Simulation summary

1T-titanium disulphide in P3̄m1; AM05; DOS within ~0.2 eV of EF 0.163 states/eV per atom; Fermi-surface average of vF 2.733 10⁵ m/s
tetragonal SnZnNa₂Se₄ in I4̄2m; r2SCAN (remark: doubtful); relative permittivity εr (electronic contribution, averaged over directions) 4.987; directionally averaged long-wavelength refractive index 2.233
tetragonal Nb₃Te₂ in I4/mmm, biaxially strained by -1% in the (001) plane; rVV10; V/N 23.1 A^3/atom
rhombohedral InCsCl₃ in R3̄; r2SCAN; computed VBM–CBM gap 1.94 eV; vs experiment: InCsCl3 (charge-ordered distorted double perovskite, I4/m): optical gap 2.9 eV (300 K, optical absorbance in diamond anvil cell)
monoclinic Ag₄KCsRb₂S₄ in C2/m, biaxially strained by -1% in the (100) plane; GW (G0W0@r²SCAN); computed VBM–CBM gap 1.26 eV
rhombohedral AlGa₃N₂P₂ in R3m; HSE06; V/N 15.6 A^3/atom
monoclinic AlInSc₂N₄ in P2/m; r2SCAN; conduction-band effective mass 0.53 m₀
CuAlBi in P63mc; PET-OMAD-S (machine-learned potential); formation enthalpy 0.13 eV/atom